Computed values

We ran GFN1-xTB (tight binding) on 2H-NbSe2 (biaxial ε∥ = +4.5%, (0001) plane) and found that its density of states within about 0.2 eV of the Fermi energy is 1.681 states/eV per atom and its avg. in-plane stress (+ = tension) is 4.106 GPa.
When TaAlAg4 (space group F-43m, #216) is calculated with MACE-MPA-0 (machine-learned potential), the frequency of the lowest Γ-point optical mode (negative values denote imaginary frequencies) is -72.02 cm-1.
When Cs5AgO2Te (space group P4/mmm) is calculated with GGA-PBEsol, the frequency of the lowest Γ-point optical mode (negative values denote imaginary frequencies) is 31.90 cm-1.
When Ta2Al3Co3 (space group C222, #21) is calculated with optB86b-vdW (remark: doubtful: it includes the strain energy of another functional's geometry), the formation energy from the elements is -0.15 eV/atom.
We ran DFT-LDA on Pd2P (space group Fm-3m, #225) (remark: without LO-TO splitting) and found that its maximum zone-center phonon frequency (no LO-TO splitting) is 281 cm-1.
When monoclinic As2Se3 (space group P21/c) (-3% uniaxial strain along [001]) is calculated with DFT-LDA (remark: doubtful: it relaxed to a cell whose proportions differ from the given one's by over 8%), the volume per atom is 22.8 Å³/atom. Measurements on unstrained As2Se3 (P21/c) find a volume of 25.62 Å³/atom (diffraction).
When Al3BSb4 (space group Amm2, #38) is calculated with r²SCAN, the volume per atom is 26.6 Å³/atom.
When Tl4Bi (space group P-3m1, #164) is calculated with PET-OMat-S (machine-learned potential), the frequency of the lowest Γ-point optical mode (negative values denote imaginary frequencies) is 16.03 cm-1.
When Zn5SSe4 (space group I4/mmm, #139) is calculated with GGA-PBEsol, the formation energy from the elements is -0.43 eV/atom.
We ran PET-OMAD-S (machine-learned potential) on CaMgSi (space group P63mc, #186) and found that its Voigt–Reuss–Hill shear modulus is 38.66 GPa, its Hill Young's modulus EH is 90.91 GPa, its second-order elastic constant C11 is 110.1 GPa, its second-order elastic constant C12 is 38.02 GPa, its second-order elastic constant C13 is 20.25 GPa and its second-order elastic constant C33 is 64.19 GPa.
We ran r²SCAN on B3 AlSb (biaxial ε∥ = +1.6%, (110) plane) (remark: without LO-TO splitting) and found that its maximum zone-center phonon frequency (no LO-TO splitting) is 310 cm-1. Measurements on unstrained AlSb (F-43m) find a highest zone-centre phonon of 319 cm⁻¹ (infrared reststrahlen reflectivity).
When ZrPt2S2Se4 (space group P3m1, #156) (+4.5% shear deformation between [11-20] and [1-100]) is calculated with rVV10, the computed Eg is 0.00 eV.
We ran GGA-PBEsol on Ti3TaSn2 (space group P-3m1, #164) and found that its ρ(300 K) is 70.8 μΩ·cm.
When Ca8N2Sb2TeSe (space group Amm2) is calculated with GGA-PBEsol, the volume per atom is 24.7 Å³/atom.
We ran rVV10 on Ta2WSnSe8 (space group P3m1, #156) and found that its formation energy from the elements is -0.44 eV/atom.
We ran HSE on Hf3SiO8 (space group P-43m, #215) and found that its computed Eg is 6.05 eV.
When Ag5AlF8 (space group C2/m) is calculated with GGA-PBEsol, the mean bond length between the Al site and its 6 nearest neighbours is 1.823 Å.
We ran PET-MAD-S 1.6 (machine-learned potential) on FrKAg2Te2 (space group P-3m1, #164) and found that its frequency of the lowest Γ-point optical mode (negative values denote imaginary frequencies) is 32.39 cm-1.
When Rb3Sc3Te4Se2 (space group C2/m, #12) is calculated with r²SCAN, the ε(0) is 14.2.
We ran rMS-RPBEl on Nb2WAl (space group P4/mmm, #123) and found that its density of states within about 0.4 eV of the Fermi energy is 0.713 states/eV per atom.
When TiCuAl (space group P4/nmm) (on the lattice of VCuAl) is calculated with GGA-PBEsol, the product of resistivity and electron mean free path along the c direction is 17.75 10⁻¹⁶ Ω m².
When MgZn5Se6 (space group Pmm2, #25) is calculated with RS-DDH, the computed Eg is 2.68 eV.
We ran r²SCAN on Rb3AgF4 (space group Immm, #71) and found that its formation energy from the elements is -2.42 eV/atom.
We ran DFT-LDA on Ge3N4 (space group P31c, #159) (biaxial ε∥ = +1.2%, (11-20) plane) (remark: doubtful: the cell isn't fully relaxed) and found that its volume per atom is 12.2 Å³/atom.